Computed values

compound, space group, system, theory, computed energy gap [eV], experiment
WVO4, I-4m2, started as Imm2, DFT-PBE, 0.00, -
CHfN4W4, "R3m, #160", in the unit cell of Ti4HfCN4, DFT-r2SCAN, 0.00, -
CoNiSi6Ti, "P3m1, #156", -, DFT (LDA), 0.00, -
hafnium pentatelluride, "Cmcm, #63", under biaxial strain of -1% in the (010) plane, PBE+D3(BJ), 0.00, "unstrained HfTe5 (Cmcm): band gap = 0.02 eV (single crystal, Arrhenius fit of resistance)"
trigonal potassium hexafluorogermanate, -, -, HSE06@PBE, 8.46, -
MoVS2Se2, P-6m2, on the lattice of MoReS2Se2, DFT-r2SCAN, 0.00, -
BaN3Sn, "Pm-3m, #221", -, SCAN, 0.00, -
Al4BGaN6, "P3m1, #156", -, rSCAN, 4.01, -
Al8P5As3, Pm, -, DFT-PBEsol, 1.58, -
PbS4SiZn, "R3m, #160", pressurized to 6 GPa, DFT (LDA), 0.00, -
Al2As2GaP, "P3m1, #156", pressurized to 0.5 GPa, GW (G0W0 from PBE), 1.72, -
strontium stannate, "Imma, #74", -, LAK, 2.97, SrSnO3 (Pnma): band gap = 4.1 eV
CdGePCl, P3m1, -, rev-vdW-DF2, 0.00, -
CuCl, I41/amd, +2.4% uniaxial strain along [100], DFT-PBE, 1.97, unstrained CuCl (F-43m): band gap = 3.4 eV
Ge5Si, "Imm2, #44", "(001)-plane biaxial strain: +1.5%, cell clamped out of plane", HSE06@PBE, 0.72, -
GeSb2SeTe3, -, "sheet, +1% biaxial strain in its plane", GLLB-SC, 0.45, -